1. CdHfZn (Pma2), 2 + 2 superlattice: DFT (PBEsol) (remark: doubtful: the average over energy may be far from the value at the Fermi level itself, and can even change the other way) D(E) averaged from about 0.4 eV below to about 0.4 eV above E$_F$ 0.915 states/eV per atom
2. ordered Hf$_{0.5}$Ti$_{0.5}$C (C2/m): WC D(E) averaged from about 0.4 eV below to about 0.4 eV above E$_F$ 0.165 states/eV per atom
3. Al$_2$BaPt$_2$Sr (Pmm2), 1 + 1 superlattice: r2SCAN meta-GGA D(E) averaged from about 0.4 eV below to about 0.4 eV above E$_F$ 0.642 states/eV per atom
4. Ti2Ta2Si3Ge (Pm): rev-vdW-DF2 D(E) averaged from about 0.4 eV below to about 0.4 eV above E$_F$ 0.621 states/eV per atom
5. CuHgLi$_2$Sb$_2$ (P3m1), 2 + 2 superlattice: PBEsol+D3(BJ) D(E) averaged from about 0.4 eV below to about 0.4 eV above E$_F$ 0.289 states/eV per atom
6. BaCaAl4Pb2Si2 (P3m1), 1 + 1 superlattice: r2SCAN meta-GGA D(E) averaged from about 0.4 eV below to about 0.4 eV above E$_F$ 0.239 states/eV per atom
7. Ge$_2$NbSi$_2$TaTi$_2$ (Pmm2), 2 + 2 superlattice: AM05 D(E) averaged from about 0.4 eV below to about 0.4 eV above E$_F$ 0.515 states/eV per atom
8. BCo$_2$FeSn (P4/mmm): DFT-LDA D(E) averaged from about 0.4 eV below to about 0.4 eV above E$_F$ 0.852 states/eV per atom, degree of spin polarisation around E$_F$ -11.74 %, maximum local spin moment 0.219 μ_B
9. Li (Fm-3m): DFT (PBE) D(E) averaged from about 0.4 eV below to about 0.4 eV above E$_F$ 0.476 states/eV per atom, ħω_p (directional average) 6.712 eV, (ρλ)_avg over directions 9.290 10⁻¹⁶ Ω m² [observed: Li (Im-3m): plasma energy 6.4 eV (Drude fit to optical data)]
10. Ti6AlInC2 (P4/mmm), 1 + 1 superlattice: DFT-LDA D(E) averaged from about 0.4 eV below to about 0.4 eV above E$_F$ 0.696 states/eV per atom
11. Co$_2$Cu$_2$N (P4/mmm): DFT (PBE) D(E) averaged from about 0.4 eV below to about 0.4 eV above E$_F$ 0.965 states/eV per atom, degree of spin polarisation around E$_F$ -77.12 %, maximum local spin moment 1.709 μ_B
12. MoReW$_6$ (P2/m), 1 + 1 superlattice: revPBE D(E) averaged from about 0.4 eV below to about 0.4 eV above E$_F$ 0.613 states/eV per atom
13. MoNi3 (Pmmn): SCAN D(E) averaged from about 0.4 eV below to about 0.4 eV above E$_F$ 0.722 states/eV per atom
14. ordered Ta$_{0.5}$Nb$_{0.5}$P (Imm2): r2SCAN meta-GGA D(E) averaged from about 0.4 eV below to about 0.4 eV above E$_F$ 0.209 states/eV per atom
15. Ru2IrNi (I4/mmm): DFT (PBE) D(E) averaged from about 0.4 eV below to about 0.4 eV above E$_F$ 1.360 states/eV per atom
16. GaSiSr (Pmna), 2 + 2 superlattice: DFT (PBE) D(E) averaged from about 0.4 eV below to about 0.4 eV above E$_F$ 0.448 states/eV per atom